First-principles data

Compound	Space group	Case	measured	Method	Result
YC₂	Immm	point defect Ti_Y, doped at 1 in 8, biaxially strained by +1% in the (100) plane	-	PET-OMat-S (machine-learned potential)	substitution energy E_sub 2.03 eV
Te	P3₁21	(0001) surface, 10.0 Å thick film	Te (P3121): work function 4.95 eV	HSEsol	workfunction 4.84 eV
Ga₃NAs₂	Imm2	(100) surface, 5.7 Å thick film	-	LDA	conduction band minimum below the vacuum level 4.64 eV
Ga3SbAs2	P3m1	(11-20) surface, 6.3 Å film	-	HSEsol	theoretical energy band gap 0.76 eV